Benchmark for Na3Mg2P5O16 (P2/c)

Volume
- calculated, DFT-r2SCAN: 12.68 Å³/atom
- measured: 12.68 Å³/atom (diffraction)